[r2SCAN+D3(BJ)] C5FeO5 (C2/c, monoclinic), +1% biaxial strain in the (001) plane: volume per atom = 15 Å^3/atom; vs measured: unstrained C5FeO5 (C2/c): volume 16.01 Å³/atom (diffraction)
[PET-MAD-S 1.6 (machine-learned potential)] PbCaZnS3 (Cmcm, orthorhombic): volume per atom = 23 Å^3/atom
[GGA-PBEsol] rock-salt potassium bromide, +1.5% uniaxial strain along [111]: volume per atom = 35 Å^3/atom; vs measured: unstrained KBr (Fm-3m): volume 35.69 Å³/atom (diffraction)
[r2SCAN+SOC] SrAu2Ga2 (P4/nmm), at 3 GPa: volume per atom = 20 Å^3/atom
[HSE] Zr2MnIr2RuAl2 (P-4m2, tetragonal) (remark: doubtful): volume per atom = 16 Å^3/atom
[vdW-DF-cx] RbCl3 (R-3m, rhombohedral): volume per atom = 42 Å^3/atom
[OFR2] dihafnium silicide (I4/mcm, tetragonal), +1.5% uniaxial strain along [100]: volume per atom = 18 Å^3/atom
[r²SCAN] NbW4Mo5 (P4/mmm, tetragonal), +1% uniaxial strain along [001]: volume per atom = 16 Å^3/atom
[SevenNet-l3i5 (machine-learned potential)] Cs2CuIrCl6 (Fm-3m, cubic): volume per atom = 25 Å^3/atom
[r2SCAN-L] CrCo2Ge (Fm-3m): volume per atom = 12 Å^3/atom
[PET-OMat-S+D3(BJ) (machine-learned potential)] ordered In0.25Ga0.25Al0.5P0.5Sb0.25As0.25 (Cm, monoclinic), -2% biaxial strain in the (010) plane: volume per atom = 24 Å^3/atom
[GAM] ordered Si0.5Ge0.4Sn0.1 (Imm2, orthorhombic), at 6 GPa: volume per atom = 22 Å^3/atom
[rev-vdW-DF2] Ga2SeS (P-3m1): volume per atom = 23 Å^3/atom
[SevenNet-l3i5+D3(BJ) (machine-learned potential)] C5H12O4 (I-4, tetragonal), at 6 GPa: volume per atom = 6 Å^3/atom; vs measured: C5H12O4 (I-4) at ambient pressure: volume 7.49 Å³/atom (15 K, diffraction)
[r2SCAN+D3(BJ)] CaTiBr5 (C2/c, monoclinic): volume per atom = 30 Å^3/atom
[GGA-PBEsol] AgRh2CoAl4 (R-3m): volume per atom = 13 Å^3/atom